{"formula": "Hg₂CdS₃", "sg": "I4̄m2, No. 119", "xc": "r²SCANh", "calculated widest gap near the Fermi level [eV]": 0.868, "calculated gap between filled and empty levels [eV]": 0.868}
{"formula": "W₆V₂CN₇", "sg": "P3m1, No. 156", "case": "S_N (site 3 of 7), 4.76% S", "xc": "PBEsol+DMFT", "largest lasting moment of a d shell in the paramagnet [μB]": 0.180, "largest instantaneous moment of a d shell [μB]": 1.726}
{"formula": "YbHg2", "case": "(11-20) film, about 10 Å thick", "xc": "PBEsol", "calculated band gap [eV]": 0.00}
{"formula": "Al₆Au₃Sr₂", "sg": "P31m, No. 157", "case": "Ca_Sr, 1 in 6", "xc": "PET-OMat-S (machine-learned potential)", "substitution energy [eV]": -0.07}
{"formula": "Ca3Au2Ga7", "sg": "C2/m", "case": "neutral Ca interstitial, 36-atom cell", "xc": "r2SCAN", "largest shift of a host atom [Å]": 2.751}
{"formula": "Li2O", "sg": "P42/mnm", "xc": "SCAN", "calculated band gap [eV]": 4.13, "measured": "Li2O (Fm-3m): band gap 8.0 eV"}
{"formula": "Sr₂Ba₅", "sg": "R3̄m, No. 166", "xc": "r2SCAN", "density of states within about 0.2 eV of the Fermi level [states/eV per atom]": 1.287}
{"formula": "Mg3Zn5O8", "sg": "Pm", "xc": "r2SCAN", "energy of formation [eV/atom]": -2.12}
{"formula": "YBiO₃", "sg": "Pna2₁, No. 33", "xc": "PBEsol", "hole mass (harmonic mean over directions) [m_e]": 2.189, "median energy of the optical transitions [eV]": 6.220}
{"formula": "Al₂Cu₉Sc", "sg": "C2/m, No. 12", "xc": "r2SCAN", "lattice constant a [Å]": 8.338, "lattice constant b [Å]": 4.814, "lattice constant c [Å]": 8.347}
{"formula": "GaZnSr(1 0 0) surface", "sg": "Imm2, No. 44", "case": "6.9 Å film", "xc": "HSE06", "density of states within about 0.2 eV of the Fermi level [states/eV per atom]": 0.601}
{"formula": "Ga₂NiRhSr", "sg": "I4̄m2, No. 119", "case": "Pt_Rh, 1 in 5", "xc": "r2SCAN", "density of states within about 0.4 eV of the Fermi level [states/eV per atom]": 0.425}
{"formula": "Ni₄Ru(0 1 0) surface", "sg": "Immm, No. 71", "case": "5.3 Å film", "xc": "r2SCAN", "remark": "doubtful", "work function [eV]": 4.90}
{"formula": "PtSrRa₂O₆(1 1 0) surface", "sg": "Fm3̄m, No. 225", "case": "9.1 Å film", "xc": "HSE06", "density of states within about 0.2 eV of the Fermi level [states/eV per atom]": 0.284}
{"formula": "AlTa₂(1 0 1) surface", "sg": "I4/mcm, No. 140", "case": "5.9 Å film", "xc": "r2SCAN", "density of states within about 0.2 eV of the Fermi level [states/eV per atom]": 0.783}
{"formula": "ScPdNi4", "sg": "F-43m", "case": "neutral Pd-on-Ni antisite, 24-atom cell, from the pure elements", "xc": "r²SCAN+rVV10", "defect formation energy [eV]": 0.07}
{"formula": "Ir2ZnGa", "sg": "P4/mmm", "xc": "PBEsol", "bulk modulus [GPa]": 244}
{"formula": "NiCo₂TiSi₂(1 0 0) surface", "sg": "Pmn2₁, No. 31", "case": "5.4 Å film", "xc": "HSE06", "remark": "doubtful: it includes the strain energy of another functional's geometry", "surface energy [J/m2]": 2.45}
{"formula": "Zn₄MgS₄Te(112̄0) surface", "sg": "R3m, No. 160", "case": "3.9 Å film", "xc": "HSE06", "mean distance to the nearest neighbour [Å]": 2.302, "distance between the film's outermost nuclei [Å]": 2.987, "shortest distance between two atoms [Å]": 2.254}
{"formula": "Cu₄TiMg", "sg": "P4/mmm, No. 123", "case": "Mg_Ti⁰, 24-atom cell", "xc": "PBEsol", "density of states within about 0.4 eV of the Fermi level [states/eV per atom]": 0.515, "largest spin moment on one atom [μB]": 0.001}
{"formula": "MnMo₄B₂Si", "sg": "Fmmm, No. 69", "case": "Re_Mo, 1 in 16", "xc": "HSEsol", "remark": "not the ground state", "density of states within about 0.4 eV of the Fermi level [states/eV per atom]": 0.390, "spin polarisation near the Fermi level [%]": 20.78, "net spin moment of the cell [μB]": 12.84, "largest spin moment on one atom [μB]": 3.319}
{"formula": "Cd₂MgS₃", "case": "(101̄0)-oriented slab, about 10 Å thick ({211} on the underlying cubic axes), with Hg for the outermost Cd", "xc": "mTASK", "ionization energy [eV]": 5.43}
{"formula": "CrV₂B₆(101̄0) surface", "sg": "P6/mmm, No. 191", "case": "17.8 Å film", "xc": "r2SCAN", "remark": "doubtful: it includes the strain energy of another functional's geometry", "surface energy [J/m2]": 3.18}
{"formula": "Hf3TiSe8", "sg": "P2/m", "case": "As substituting for Se (site 3 of 4), 12.5% As", "xc": "r²SCAN+D3(BJ)", "lattice constant a [Å]": 8.852, "lattice constant b [Å]": 3.671, "lattice constant c [Å]": 8.790, "mean distance from the doped site to its 3 nearest neighbours [Å]": 2.669, "change in volume per atom [%]": -2.732}
{"formula": "MgLa2ZrO6", "sg": "P21/c", "xc": "r2SCAN", "lattice constant a [Å]": 5.672, "lattice constant b [Å]": 5.784, "lattice constant c [Å]": 9.856}
{"formula": "TaNaO₃", "sg": "Cmcm, No. 63", "xc": "HSE06", "calculated widest gap near the Fermi level [eV]": 3.835, "calculated gap between filled and empty levels [eV]": 3.835, "measured": "TaNaO3 (perovskite): band gap 4.0 eV (approximate value)"}
{"formula": "Al₃AgTa₂", "sg": "P6₃/mmc, No. 194", "xc": "SOGGA", "calculated band gap [eV]": 0.00}
{"formula": "ThIrAl", "sg": "P31m", "case": "Fe substituting for Ir (next to 3 Al and 6 Th), 1 in 9", "xc": "HSE06", "substitution energy [eV]": 3.86}
{"formula": "Pd₄MoV", "sg": "P4/mmm, No. 123", "xc": "SevenNet-l3i5 (machine-learned potential)", "volume [Å³/atom]": 15.0}
{"formula": "SnAgSb(1 1 0) surface", "sg": "F4̄3m, No. 216", "case": "11.9 Å film", "xc": "HISS", "remark": "doubtful: it includes the strain energy of another functional's geometry", "surface energy [J/m2]": 0.44}
{"formula": "CoErSi₂", "sg": "Cmcm, No. 63", "xc": "r2SCAN", "energy of formation [eV/atom]": -0.83}
{"formula": "Bi2Sb2S3Te3", "sg": "P2/m", "case": "sheet, 3 layers", "xc": "rVV10", "electron affinity [eV]": 5.12}